DFT results

When ε-TeI4 is calculated with LDA, the volume is 38 Å³/atom.
When KB3O5 (P21/c) is calculated with PBE+D3, the volume is 12 Å³/atom.
In the lab, USi3 (Pm-3m) shows a volume of 16.44 Å³/atom (diffraction). When USi3 (Pm-3m, No. 221) is calculated with r2SCAN+rVV10, the volume is 16 Å³/atom.
In experiments on SnCl2 (Pnma), the volume is 26.49 Å³/atom (diffraction). We ran r²SCAN on cotunnite-type SnCl2 and found that its volume is 28 Å³/atom.
In the lab, BaY2CuO5 (Pnma) shows a volume of 13.66 Å³/atom (293 K, diffraction). When green phase BaY2CuO5 is calculated with B3LYP, the volume is 14 Å³/atom.
We ran PBEsol on EuCdGeS4 (Ama2, No. 40) and found that its volume is 23 Å³/atom.
Experiment gives CaC2 (P-1) a volume of 16.32 Å³/atom (diffraction). When CaC2 (I4/mmm) is calculated with SCAN, the volume is 16 Å³/atom.
In the lab, V3Ge (Pm-3n) shows a volume of 13.65 Å³/atom (diffraction). When A15 V3Ge (Pm-3n) is calculated with r2SCAN+D3, the volume is 13 Å³/atom.
In the lab, B6O (R-3m) shows a volume of 7.37 Å³/atom (diffraction). We ran LDA on α-B6O and found that its volume is 7 Å³/atom.
We ran PET-OMat (a learned potential that was trained on PBE), at its own relaxed structure and not DFT's on Heusler Ni2NbGa (Fm-3m) and found that its volume is 13 Å³/atom.
As measured, BaNd2Ti3O10 (P21/m) has a volume of 12.99 Å³/atom (diffraction). We ran PBEsol on BaNd2Ti3O10 (P21/m, No. 11) (remark: it relaxed far from the starting structure) and found that its volume is 13 Å³/atom.
In the lab, CdTe (F-43m) shows a volume of 34.01 Å³/atom (diffraction). We ran rVV10 on zinc-blende CdTe (F-43m, No. 216) and found that its volume is 36 Å³/atom.
Experiment gives Zr5Si3 (P63/mcm) a volume of 18.71 Å³/atom (diffraction). When Mn5Si3-type Zr5Si3 (P63/mcm) is calculated with MS2, the volume is 19 Å³/atom.
Experimentally, TiBr4 (Pa-3) has a volume of 35.67 Å³/atom (diffraction). We ran SCAN on cubic TiBr4 and found that its volume is 36 Å³/atom.
We ran OFR2 on L12 Mn3Ir and found that its volume is 12 Å³/atom.
In the lab, KPb2Cl5 (P21/c) shows a volume of 27.44 Å³/atom (diffraction). When KPb2Cl5 (P21/c) is calculated with vdW-DF3-opt2 (remark: it relaxed far from the starting structure), the volume is 27 Å³/atom.
We ran r²SCAN on chalcopyrite ZnSiP2 (I-42d, No. 122) and found that its volume is 19 Å³/atom.
Measurements on FeBr2 (P-3m1) find a volume of 25.63 Å³/atom (293 K, diffraction). We ran r²SCAN on FeBr2 (P-3m1, No. 164) and found that its volume is 26 Å³/atom.
Experimentally, YNiSi3 (Amm2) has a volume of 16.59 Å³/atom (diffraction). We ran PBE on YNiSi3 (Cmmm) and found that its volume is 16 Å³/atom.
We ran r²SCAN on orthorhombic Mo2C and found that its volume is 12 Å³/atom.
In experiments on Co2TiGa (Fm-3m), the volume is 12.47 Å³/atom (diffraction). We ran B3LYP on Heusler Co2TiGa and found that its volume is 13 Å³/atom.
In experiments on Bi2WO6 (Pca21), the volume is 13.55 Å³/atom (diffraction). We ran HSE06 on Bi2WO6 (Pca21) and found that its volume is 14 Å³/atom.
We ran AM05 on Hf2InC MAX phase (P63/mmc, No. 194) and found that its volume is 17 Å³/atom.
Measurements on SmBiW2O9 (Pnma) find a volume of 14.09 Å³/atom (293 K, diffraction). When SmBiW2O9 (Pnma, No. 62) is calculated with LAK, the volume is 15 Å³/atom.